Calculated properties

We ran MACE-MPA-0+D3(BJ) (machine-learned potential) on Al5As3Sb2 (space group R3m) and found that its ΔE_f is -0.26 eV/atom. When Cu2InGaTe4 (space group #82) ([001] axis strained uniaxially by -1.5%) is calculated with PBE0, the calculated bandgap energy is 1.80 eV. In experiments on Cu2InGaTe4 (alloy, I-42d), the band gap is 1.27 eV (film, optical absorption). When Sc2AlN3 (space group P4/mmm) is calculated with HSEsol, the calculated minimum direct band gap is 1.011 eV. We ran PBE on WMo3S6Se2 (space group #8) (2 GPa) (remark: doubtful) and found that its m_e* is 0.56 mₑ.